Simulation summary

Compound & Space group & Case & Functional & Remark & Top optical phonon [cm⁻¹] & expt. \\
\hline
nickel monoaluminide & P$\bar{6}$m2, no. 187 & at the lattice parameters of AgAl & DFT (PBE) & without LO-TO splitting & 110 & - \\
rhombohedral AgBiSe2 & R-3m & - & DFT (PBEsol) & without LO-TO splitting & 155 & - \\
tungsten diarsenide & C2/m, no. 12 & - & DFT (PBEsol) & without LO-TO splitting & 298 & - \\
CsCl-type InPd & - & - & DFT (PBEsol) & without LO-TO splitting & 145 & - \\
InBN$_{2}$ & P$\bar{4}$m2, no. 115 & - & DFT (PBEsol) & without LO-TO splitting & 880 & - \\
Lu-Ni-Ga compound LuNi$_{2}$Ga$_{2}$ & I4/mmm, no. 139 & - & PET-OMat-S (machine-learned potential) & without LO-TO splitting & 260 & - \\
TiPdGe & F-43m & at 5 GPa & DFT (PBEsol) & without LO-TO splitting & 266 & - \\
TiSiC$_{2}$ & P3m1, no. 156 & - & MACE-MPA-0 (machine-learned potential) & without LO-TO splitting & 637 & - \\
InGaAl2P4 & P-42m, No. 111 & - & PET-OMAD-S (machine-learned potential) & without LO-TO splitting & 417 & - \\
zinc-blende AlAs & F-43m & - & DFT (LDA) & without LO-TO splitting & 362 & highest zone-centre phonon = 363 cm⁻¹ (zinc blende, Raman) \\
chalcopyrite AlGaN$_{2}$ & - & - & PET-OMAD-S (machine-learned potential) & without LO-TO splitting & 704 & - \\
α-elemental tin & - & - & PET-OMAD-S (machine-learned potential) & without LO-TO splitting & 184 & Sn (alpha-Sn, diamond structure, Fd-3m): highest zone-centre phonon = 197 cm⁻¹ (film, Raman spectroscopy) \\
A15 V$_{3}$Sb & - & - & DFT (PBEsol) & without LO-TO splitting & 279 & - \\
NaCl-type potassium bromide & - & - & DFT (LDA) & without LO-TO splitting & 131 & KBr (Fm-3m): highest zone-centre phonon = 115 cm⁻¹ (film, far-infrared transmission) \\
CSi7 & P3m1 & - & DFT (PBEsol) & without LO-TO splitting & 710 & - \\
zirconium tungsten silicide ZrWSi$_{2}$ & P$\bar{6}$m2, no. 187 & - & PET-OMat-S (machine-learned potential) & without LO-TO splitting & 445 & - \\